Within DFT-LDA, Mg<sub>3</sub>BeS<sub>4</sub> [R-3m] is found to have a m<sub>e</sub>* of 0.37 m_e. Within GGA-PBEsol, Pb<sub>2</sub>HgZnS<sub>4</sub> [P3m1] is found to have a directionally averaged hole effective mass (harmonic mean) of 0.357 m_e. TiPtAl<sub>2</sub> [P4/mmm] was studied in PBEsol+DMFT, where its computed E<sub>g</sub> equals 0.00 eV. hexagonal gallium sesquisulfide [P6<sub>1</sub>] (+2% biaxial strain in the (11-20) plane, other dimensions held) was studied in r²SCAN, where its lowest optical-branch frequency at the BZ center (negative for an imaginary mode) equals 43.80 cm-1. Ti<sub>2</sub>SiC [P4/mmm] (+1% uniaxial strain along [100], other dimensions held) was studied in TPSS, where its electronic DOS in a window of about ±0.2 eV centered on the Fermi energy equals 0.197 states/eV per atom and its average band velocity magnitude at E<sub>F</sub> equals 3.474 10⁵ m/s. D019 WCo<sub>3</sub> [P6<sub>3</sub>/mmc] (-1% uniaxial strain along [0001]) was studied in EAM (force field), where its lowest optical-branch frequency at the BZ center (negative for an imaginary mode) equals -91.94 cm-1. Within r2SCAN+rVV10, Pt3SSe5 [P3m1] is found to have an electronic DOS in a window of about ±0.2 eV centered on the Fermi energy of 0.087 states/eV per atom. Ta<sub>2</sub>VMo<sub>2</sub> [R-3m] was studied in GGA-PBEsol, where its lowest optical-branch frequency at the BZ center (negative for an imaginary mode) equals 155.1 cm-1. Within HSE, Cu<sub>2</sub>SiS<sub>3</sub> [Imm2] is found to have a computed E<sub>g</sub>^dir of 1.172 eV. Experimentally, Cu2SiS3 (Cc) has a band gap of 2.56 eV (powder). CaZnPtGe<sub>2</sub> [I-4m2] was studied in GGA-PBEsol, where its enthalpy of formation equals -0.59 eV/atom. Within PBEsol+D3(BJ), Al<sub>3</sub>PAs<sub>2</sub> [I-4m2] is found to have an enthalpy of formation of -0.40 eV/atom. Within GGA-PBEsol, BaCaZnBi<sub>2</sub> [Cmc2<sub>1</sub>] is found to have a bulk elastic modulus of 35 GPa. Within GGA-PBEsol, Sc<sub>2</sub>S [P-3m1] (+3.6% uniaxial strain along [1-100], other dimensions held) is found to have a lowest optical-branch frequency at the BZ center (negative for an imaginary mode) of 166.7 cm-1. Within PBEsol0+SOC, scheelite-type calcium molybdate is found to have a computed E<sub>g</sub> of 5.62 eV. Experimentally, it has a band gap of 3.87 eV (powder, optical band gap). Within GGA-PBEsol, Ti2Mo2Rh [I4/mmm] (remark: doubtful) is found to have a Drude ħω_p (c-axis component) of 2.496 eV and an out-of-plane (c-axis) ρλ product of 48.48 10⁻¹⁶ Ω m². Na<sub>2</sub>Au<sub>2</sub>Ba<sub>2</sub>TeSe<sub>3</sub> [P1] was studied in PET-OMat-S (machine-learned potential), where its enthalpy of formation equals -1.17 eV/atom. Within HSE, Rb<sub>2</sub>PtTe<sub>2</sub> [Immm] is found to have a computed E<sub>g</sub>^dir of 2.261 eV. Ag<sub>2</sub>CdSiSe<sub>3</sub>Te [Cm] was studied in GGA-PBEsol (remark: doubtful: the gap is so narrow that the bands may be inverted), where its m<sub>e</sub>* equals 0.06 m_e. tetragonal PbTiO3 [P4mm] (+1.2% shear strain between [100] and [001]) was studied in r²SCAN, where its average distance from each atom to its closest neighbor equals 1.991 Å, its min. O–1NN distance equals 1.761 Å and its d<sub>max</sub> from O to its first coordination shell equals 1.989 Å. ZnSiAs2 [Pna21] was studied in PET-MAD-S 1.6 (machine-learned potential), where its enthalpy of formation equals -0.27 eV/atom. Experiment gives ZnSiAs2 (I-42d) a formation enthalpy of -92.9 kJ/mol. Sc3Pd2Ga3Si [P-62m] was studied in PET-OMAD-S (machine-learned potential), where its stiffness matrix element C44 equals 52.17 GPa, its isotropic Poisson ratio (VRH) equals 0.300, its longitudinal acoustic velocity (polycrystalline average) equals 5.131 km s⁻¹, its polycrystalline transverse sound velocity equals 2.741 km s⁻¹ and its Θ<sub>D</sub> (elastic) equals 355.0 K. Au<sub>2</sub>CaSiSe<sub>2</sub>Te<sub>2</sub> [C2] was studied in GGA-PBEsol, where its lowest optical-branch frequency at the BZ center (negative for an imaginary mode) equals 16.71 cm-1. Within PET-OMat-S (machine-learned potential), MgZr<sub>3</sub>Pt<sub>2</sub>PdAl<sub>2</sub> [Amm2] is found to have a bulk elastic modulus of 129 GPa. Within DFT-LDA, HgSn [Pm-3m] is found to have a cell volume per atom of 23.8 A^3/atom.